Computed values

HISS run on (100) In3GaAlSb5 surface (Imm2, No. 44), 6.8 Å thick layer finished: valence band maximum below the vacuum level = 5.1 eV
r²SCAN run on (001) CoNi surface (C2/m, No. 12), 3.8 Å thick layer finished: density of states within about 0.2 eV of the Fermi energy = 1.115 states/eV per atom, electron spin polarization in an energy window around EF = -74.64 %, largest atomic spin magnetic moment = 1.939 μ_B
r²SCAN run on GdLa2O3, thin (10-10)-oriented layer, thickness t ≈ 9 Å (ordered-cell indices), Y substitution at the outermost La sites finished: work function = 3.4 eV
r2SCAN+rVV10 run on (10-10) Sc3FeGa3Sn2 surface (P-62m, No. 189), 12.0 Å thick layer finished: work function = 3.8 eV
HSE06 run on (110) CaLaPdAu surface (F-43m, No. 216), 7.6 Å thick layer finished: density of states within about 0.2 eV of the Fermi energy = 0.628 states/eV per atom
PBEsol run on RhGaSe3, isolated sheet finished: valence band maximum below the vacuum level = 5.5 eV
PET-MAD-S 1.6 (machine-learned potential) run on TaNbMoP3 (Amm2, No. 38), Hf substitutional on Nb, 1 in every 5 substituted finished: ΔE_sub = -0.5 eV
PBEsol run on Cu2TlInS4 (I-4, No. 82), Sn substitutional on Tl, 1 in every 4 substituted finished: ΔE_sub = -0.1 eV
HSE06 run on TaVMoC2 (R3m), (11-20) surface, 7.6 Å film (remark: doubtful: it includes the strain energy of another functional's geometry) finished: γ_surf = 3.2 J m-2
PBEsol run on (10-10) ReO3 surface (P6/mmm, No. 191), 9.3 Å thick layer finished: work function = 6.5 eV; vs measured: ReO3 (Pm-3m): work function 6.75 eV (film, polycrystalline)
r²SCAN run on Pb2O3 (P21/c, No. 14) finished: computed lowest direct bandgap = 1.533 eV
PBEsol run on MoNi2, thin (001)-oriented layer, film thickness ca. 8 Å, {0001} surface in the underlying hexagonal setting, Cu substitution at the outermost Ni positions finished: ⟨dNN⟩ = 2.497 angstrom, thickness between the outermost atoms = 6.494 angstrom, distance from a substituent to the closest unsubstituted atom of the slab = 2.544 angstrom
BLYP run on clinopyroxene CaZnGe2O6 (C2/c, No. 15), In substitutional on Ge, 1 in every 8 substituted finished: net spin magnetic moment per cell = 1 μ_B, largest atomic spin magnetic moment = 0.291 μ_B
PBEsol run on (100) CrAl surface (P4/nmm, No. 129), 11.9 Å thick layer finished: γ_surf = 2.7 J m-2
LDA run on Ge3S2I2 (C2/m), sheet, 1 layer finished: valence band maximum below the vacuum level = 5.5 eV
HSE06 run on SrY2O4 (Fd-3m, No. 227) finished: computed Eg = 5.3 eV; vs measured: SrY2O4 (Pnma): band gap 6.1 eV (vacuum-ultraviolet reflectance)
rev-vdW-DF2 run on ReWCr10 (P-1) (remark: doubtful: it includes the strain energy of another functional's geometry) finished: E_f = 0.0 eV atom⁻¹
MACE-MPA-0 (machine-learned potential) run on Pb8Sn2SeS5Te4 (Amm2) finished: highest Γ-point phonon frequency of the simulation cell = 248.1 cm⁻¹
PBEsol run on NbS (P3m1, No. 156), Co substitutional on Nb, 1 in every 18 substituted finished: ΔE_sub = 1.1 eV
r2SCAN+D3(BJ)-ATM run on (100) BaIr2Sn2 surface (P4/nmm, No. 129), 6.8 Å thick layer finished: γ_surf = 1.1 J m-2
r²SCAN run on La2C2O (C2/c, No. 15) finished: volume = 19 Å^3/atom
MEAM (force field) run on (100) VPd surface (Pnma, No. 62), 4.6 Å thick layer finished: γ_surf = 2.2 J m-2
MACE-MPA-0 (machine-learned potential) run on La3CoBi (I4/mcm) (remark: doubtful) finished: stiffness matrix element C44 = 25.72 GPa, Voigt-Reuss-Hill Poisson ratio ν_VRH = 0.327, isotropic aggregate VP = 2.948 km s⁻¹, polycrystalline transverse sound velocity = 1.494 km s⁻¹, Debye temperature derived from elastic moduli = 160.9 K
BEEF-vdW run on Pt3Cu4 (I4/mmm, No. 139) finished: density of states within about 0.2 eV of the Fermi energy = 0.574 states/eV per atom
r²SCAN run on BaAgAl3 (I4mm), neutral Al vacancy (4-fold site), 25-atom cell finished: density of states within about 0.4 eV of the Fermi energy = 0.390 states/eV per atom
WC run on La2Au4GaSi3 (P-4m2), Ge substituting for Si (4-fold site), 1 in 12 (remark: doubtful: it includes the strain energy of another functional's geometry) finished: ΔE_sub = 0.0 eV
MS-B86bl run on (11-20) KAsSeO6 surface (P312, No. 149), 4.8 Å thick layer finished: computed lowest direct bandgap = 3.401 eV
PBEsol run on CsAuH3 (I4/mmm, No. 139) finished: K0 = 16 GPa
MACE-MPA-0 (machine-learned potential) run on Co3Ir3Cu2Al6 (Pm, No. 6) finished: E_mix (ref. Co3CuAl3 and Ir3CuAl3, both R3m) = -6.947 meV atom⁻¹
r²SCAN run on (100) Ir4CuGa3 surface (I4/mmm, No. 139), 4.2 Å thick layer finished: γ_surf = 2.0 J m-2
HSE06 run on (001) Nb2Sn surface (I4/mmm, No. 139), 18.1 Å thick layer finished: work function = 3.6 eV
r2SCAN+rVV10 run on FeTi2Si2 (P4/mbm, No. 127) finished: computed Eg = 0.0 eV